Simulation summary

Formula & Symmetry & Case & Theory & V/N [Å³ per atom] & experiment \\
\hline
Al4SiO8 & C2/m & - & PBEsol & 9.6 & - \\
Ge$_{7}$C & Cm & - & r2SCAN & 19.8 & - \\
CaCd$_{2}$ZnSe$_{4}$ & R3m & - & HSE06 & 29.0 & - \\
ordered Ga$_{0.75}$Al$_{0.25}$P$_{0.25}$As$_{0.75}$ & Amm2 & - & PBEsol+D3(BJ) & 21.8 & - \\
Sc2SiGeS6 & R3 & - & r2SCAN+D3(BJ) & 21.4 & - \\
TiIr & Cmcm & - & r2SCAN & 14.9 & TiIr (P4/mmm): volume = 15.21 Å³/atom (diffraction) \\
SrCu$_{2}$Ga & C2/m & - & HISS & 21.3 & SrCu2Ga (R-3m): volume = 20.96 Å³/atom (diffraction) \\
CdAlPSe & R3m & - & r2SCAN & 24.0 & - \\
CoSi2 & I4/mcm & - & r2SCAN+rVV10 & 11.8 & CoSi2 (Fm-3m): volume = 12.87 Å³/atom (diffraction) \\
CsNaSn$_{2}$O$_{3}$ & C2 & - & r2SCAN & 24.5 & - \\
LiVTe2 & P63/mmc & +2% biaxial strain in the (0001) plane & B1WC & 21.1 & - \\
AlHfBi & P4/nmm & - & HSE06 & 22.9 & - \\
Sc$_{3}$Ni & Immm & - & r2SCAN+rVV10 & 19.8 & - \\
Mn$_{3}$Co$_{4}$Ge & I4/mmm & biaxially strained by +1.6% in the (100) plane & r2SCAN & 11.7 & - \\
Li$_{4}$TiS$_{4}$ & I$\bar{4}$2m & - & HSE06 & 20.5 & - \\
PtAg2Cu3 & P2/m & - & r2SCAN+rVV10 & 13.8 & - \\